Simulation summary

## (001)-oriented rock-salt yttrium nitride surface in Fm3̄m, No. 225, 7.4 Å film
WC results
ionization potential (IP): 2.92 eV

## (100)-oriented Si₃Ge₂Sn surface in Imm2, No. 44, 4.0 Å film, hydrogen-capped
DFT (LDA) results
remark: doubtful: it includes the strain energy of another functional's geometry
γ (relative to bulk and molecular H₂): 0.114 J/m²

## MgB₂Si₂ in P2₁/c, No. 14, neutral V_Si, 30-atom cell
DFT (r2SCAN) results
N(E) within ~0.4 eV of EF: 0.279 states/eV per atom

## Al₄In₂TeSe₃S₂, ultrathin sheet
SevenNet-0 (machine-learned potential) results
remark: doubtful: the cell and its end members may not have kept one structure
ΔE_mix vs. isostructural 2D In₆TeSe₃S₂ and 2D Al₆TeSe₃S₂: -9.522 meV atom⁻¹

## (110)-oriented PdNiGeSi surface in Pmm2, No. 25, 9.4 Å film
DFT-PBEsol results
N(E) within ~0.2 eV of EF: 0.285 states/eV per atom

## ScInAl2N4 in Pm
DFT-PBEsol results
remark: doubtful: the cell and its end members may not have kept one structure
InAlN₂–ScAlN₂ mixing energy (Pmn21 endmembers as reference): 16.43 meV atom⁻¹

## (100)-oriented IrSbS surface in Pmn2₁, No. 31, 11.5 Å film
DFT-PBE results
remark: doubtful: it includes the strain energy of another functional's geometry
E_surf: 1.40 J/m²

## AlBN₂ in P4̄m2, No. 115
GW (G₀W₀@PBE) results
theoretical band gap: 4.57 eV

## NbWAlC in P-6m2, neutral Nb-on-W antisite, 32-atom cell
DFT (r2SCAN) results
average outward movement of the atoms coordinating the defect site: 0.020 Å
maximum atomic displacement in the host lattice: 0.064 Å

## AgLi5AlSn in R3m, Pb substituting for Ag, 1 in 4
PBE+D3(BJ) results
remark: doubtful: it includes the strain energy of another functional's geometry
substitution energy: 0.45 eV

## ordered Zr₀.₅Ti₀.₅Te₂ in P2/m, No. 10, ultrathin sheet, 2 layers
DFT (LDA) results
cleaving energy: 0.32 J/m²

## GeSb₂Se₄ in R3m, No. 160, Bi_Se (next to 3 Ge), 1 in 16
DFT (r2SCAN) results
remark: doubtful: it includes the strain energy of another functional's geometry
substitution energy: 1.13 eV

## ordered SnS₀.₂₅Se₀.₂₅Te₀.₅ in P2/m, No. 10, neutral S_Te (site 1 of 2), under -1.5% of biaxial strain in the (001) plane (on the ordered crystal's own axes), 32-atom cell, from the pure elements
MACE-MPA-0 (machine-learned potential) results
formation energy E_f: -0.13 eV

## Mg₂AgCuAs₂ in P4̄m2, No. 115, Pb_As, 1 in 8
AM05 results
N(E) within ~0.4 eV of EF: 0.162 states/eV per atom

## PtPdAl₂ in P4/mmm, No. 123
DFT-PBEsol results
theoretical density: 10.39 g/cm³
average nearest-neighbour interatomic distance: 2.641 Å
Al–neighbour distance averaged over the 12 closest atoms: 2.777 Å

## TaSiC₂ in P6₃mc, No. 186, neutral Fᵢ, 32-atom cell
r2SCAN+rVV10 results
N(E) within ~0.4 eV of EF: 0.304 states/eV per atom

## Ti5NbN6 in C2/m, (100) surface, 4.5 Å film
DFT-PBEsol results
vacuum work function: 3.34 eV

## CdI2-type hafnium diselenide, ultrathin sheet, 4 layers
GLLB-SC results
theoretical minimum direct band gap: 2.109 eV
expt.: bulk HfSe2 (1T, P-3m1): smallest direct gap 2.02 eV (reflectivity)

## tantalum pentoxide in Cmmm, No. 65
LAK results
theoretical minimum direct band gap: 3.570 eV
expt.: Ta2O5 (Amm2): band gap 4.0 eV (powder, diffuse reflectance)

## ordered HgSe₀.₅S₀.₅ in P4̄m2, No. 115
DFT-PBE results
bulk modulus B0: 47 GPa

## PtSSe in P3m1, No. 156, neutral Fᵢ, 24-atom cell
DFT-PBE results
remark: doubtful
M_tot per cell: 0.000 Bohr magnetons
maximum local spin moment: 0.000 Bohr magnetons

## ordered PbTe₀.₂₅Se₀.₇₅ in Pm3̄m, No. 221
DFT (LDA) results
PbTe–PbSe mixing energy (Fm3̄m endmembers as reference): 27.75 meV atom⁻¹

## PbBrI in P3m1, No. 156, ultrathin sheet, 2 layers
HSE06@PBE results
theoretical minimum direct band gap: 3.313 eV

## (010)-oriented calcium diantimonide surface in P2₁/m, No. 11, 10.7 Å film
DFT (r2SCAN) results
E_surf: 0.65 J/m²